Benchmark for FeCl3 (R-3)

Cohesive energy. Calculations give 3.07 eV/atom with PBE. In the lab it is 1180.8 kJ/mol, or 3.0595 eV per atom (298.15 K, atomisation enthalpy at 298 K), 277 kcal/mol, or 3 eV per atom (298 K) and 3.05 eV per atom (heats of formation).

Volume. Calculations give 27.71 Å³/atom with PBE. Experiment gives 23.12 Å³/atom (diffraction).

Formation energy. Calculations give -0.772 eV/atom with PBE. Experiment gives -95.46 kcal/mol, or -1.035 eV/atom (formation enthalpy, BiI3 type, 298 K) and -399.49 kJ/mol, or -1.0351 eV/atom (formation enthalpy, 298.15 K).

Density. Calculations give 2.43 g/cm³ with PBE. Experiment gives 2.898 g/cm³ (298 K) and 2.9 g/cm³ (molysite, measured specific gravity).